U4Te3O4 (I4/mmm): calculated and measured properties

Lattice constant c
- experiment: 27.54 Å (single crystal, single-crystal X-ray diffraction)
- calculated, DFT (PBEsol): 26.94 Å

Lattice constant a
- experiment: 4.01 Å (single crystal, single-crystal X-ray diffraction)
- calculated, DFT (PBEsol): 3.927 Å